Simulation summary

Q: What does optB86b-vdW give for delafossite CuCrO$_2$?
A: The spin moment per Cr atom is 2.30 μ_B.
In experiments on it, the ordered moment is 2.8 μB (for Cr, give or take 0.2, the largest moment of an elliptical helix, at 5 K, by neutron diffraction, on a single crystal).

Task: estimate the PBE+D3 result for pyrite-type CoSe$_2$.
Answer: heat of formation -0.4 eV atom⁻¹
Measurements on it find a formation enthalpy of -105.5 kJ/mol (298.15 K, selected mean of calorimetric and electrochemical cell values).